Calculated properties

Crystal; Symmetry; System; Theory; Cell volume per atom [A^3/atom]; measured
SeO2; P212121; -; rev-vdW-DF2; 14; SeO2 (P42/mbc): volume 14.65 Å³/atom (173 K, diffraction)
orthorhombic Ca3GeO; #74; under uniaxial strain of +1.5% in the [010] direction; HSE06; 21; unstrained Ca3GeO (Pm-3m): volume 21.14 Å³/atom (diffraction)
tetragonal AuAlSnSe4; #82; -; MS2; 26; -
rhombohedral Pt2Se3; #166; (0001)-plane biaxial strain: -3%; BEEF-vdW; 22; -